First-principles data

1. Sr2Pd2Ga (space group C2/c): r²SCAN reflectance at a wavelength of 450 nm 48 %, reflectance at a wavelength of 550 nm 60 %, reflectance at a wavelength of 633 nm 61 %, reflectance at a wavelength of 650 nm 62 %
2. GaIn3Mg2 (space group Pmm2): r²SCAN DOS at the Fermi level 0.42 per eV per atom
3. TiSc5N6 (space group C2/m): r²SCAN imaginary part of the interband dielectric function at 3 eV 6.4, imaginary part of the interband dielectric function at 5 eV 7.4
4. Na2Ni2TiS4 (space group C2/m): r²SCAN magnetic moment per atom 0.18 Bohr magnetons per atom
5. Sr11Ge4N6 (space group P4/nbm): HSE06 calculated minimum direct band gap 0.43 eV, calculated band-gap energy (incl. SOC) 0.39 eV
6. GaIn5Mg2 (space group Cmcm): r²SCAN resistivity × MFP, worst axis 12.8 ×10⁻¹⁶ Ω m²
7. Pt4La3Si2 (space group C2/m): r²SCAN ε′(633 nm) -5.0, imaginary permittivity ε″ at 633 nm 13
8. B2 BeCo: r²SCAN elastic constant C11 308 GPa, elastic constant C12 158 GPa, elastic constant C44 162 GPa
9. Ca2IrPtGe4 (space group Amm2): r²SCAN shear modulus of elasticity 33.1 GPa, Young's modulus of elasticity 86.9 GPa, Poisson ratio 0.31, crystallographic density Dx 8.16 g/cm^3, incompressibility K 68.6 GPa, universal anisotropy index A^U 1.4
10. CoMgSi (space group P4/nmm): r²SCAN principal EFG component Vzz at the Mg site -1.06 ×10²¹ V/m², asymmetry parameter η of the Mg EFG tensor 0.00, magnitude of e²qQ/h at the Mg site 5.10 MHz, highest Mg NQR frequency 1.53 MHz, principal EFG component Vzz at the Co site -2.39 ×10²¹ V/m², asymmetry parameter η of the Co EFG tensor 0.00
11. VZrB2 (space group Amm2): r²SCAN 400–700 nm absorption cross section per volume of a sphere in water in the small-particle limit 12 μm²/μm³, 700–1350 nm absorption cross section per volume of a sphere in water in the small-particle limit 4.1 μm²/μm³
12. IrCaO3 (space group R-3): r²SCAN shear modulus of elasticity 45.5 GPa, Young's modulus of elasticity 124 GPa, Poisson ratio 0.36, crystallographic density Dx 7.37 g/cm^3, incompressibility K 147 GPa, universal anisotropy index A^U 0.74; vs measured: IrCaO3 (Cmcm): bulk modulus = 181 GPa (single crystal, single-crystal compression to 8 GPa)